r²SCAN predicts that the (112) surface of Sm3Pd7Ga4 (space group Immm) (remark: on (112), C next to Sm, H to Pd and Sm) has a barrier to splitting gaseous CH4 in r2SCAN of 1.003 eV, a barrier to splitting adsorbed CH4 in r2SCAN of 1.28 eV, a transition-state energy for splitting CH4 in r2SCAN of 1.00 eV and an energy of CH4's fragments side by side in r2SCAN of 0.54 eV. r²SCAN gives Rb3Ca2F7 (space group P42/mnm) a formation energy of -3.58 eV per atom. r²SCAN predicts that Ca4Hg3Sb (space group I4/mmm) has a net magnetic moment of 0.00 μB per atom. r²SCAN predicts that the (01-12) surface of Zn2Al3CrO8 (space group R-3m) has an ionization potential of 5.66 eV. r²SCAN gives the (001) surface plane of KAg7Ta4Nb4O24 (space group I4mm) (remark: may be polar) a surface energy of 0.87 J/m². r²SCAN+U predicts that double perovskite La2NiIrO6 has a density of 8.34 g/cm³ and an energy above competing phases of -4 meV/atom. r²SCAN+rVV10 gives Nb4FeSi (space group P4/mcc) a volume of 16.1 Å³ per atom. r²SCAN gives Mn3Al2Ge (space group P4/mmm) a density of 5.70 g/cm³, an energy above competing phases of 62 meV/atom, a cohesive energy of 3.66 eV/atom and a states at Fermi level of 0.44 per eV per atom. r²SCAN predicts that a dilute Cu dopant in MgZr5N6 (space group C2/m) has a heat of solution of Cu of 1.28 eV, a heat of solution of Cu at saturation of 1.28 eV, a change of volume by one atom of Cu of 1.7 Å³ and an excess of the heat at saturation over that from the element of 0.00 eV. r²SCAN gives SrRhAl4Si2 (space group P4/mmm) a formation energy of -0.58 eV per atom. r²SCAN gives Nb8Ni2PdSb4 (space group I-42m) a bulk modulus of 163 GPa. r²SCAN predicts that Zr30PtSn18Si5 (space group R-3m) has a formation energy of -0.77 eV per atom. r²SCAN predicts that PrLuO3 (space group Pnma) (remark: 4f moments left out) has a net magnetic moment of 0.00 μB per atom. When CsPbI3 (Pnma) is measured, the formation enthalpy is -538.9 kJ/mol (solution calorimetry in DMSO). r²SCAN predicts that black orthorhombic cesium lead iodide has a formation energy of -1.21 eV per atom. PET-MAD, on structures that it relaxed and DFT didn't predicts that the (110) surface plane of chalcopyrite copper gallium telluride (space group I-42d) (remark: on (110), S next to Ga, H to Te) has a barrier to splitting adsorbed H2S by a learned potential, which relaxed the structures of 0.40 eV, a transition-state energy for splitting H2S by a learned potential, which relaxed the structures of -0.30 eV and an energy of H2S's fragments side by side by a learned potential, which relaxed the structures of -0.55 eV. HSEsol gives Cu12Nb3SbTe16 (space group R3m) (spin-paired calculation) a theoretical band gap of 0.61 eV.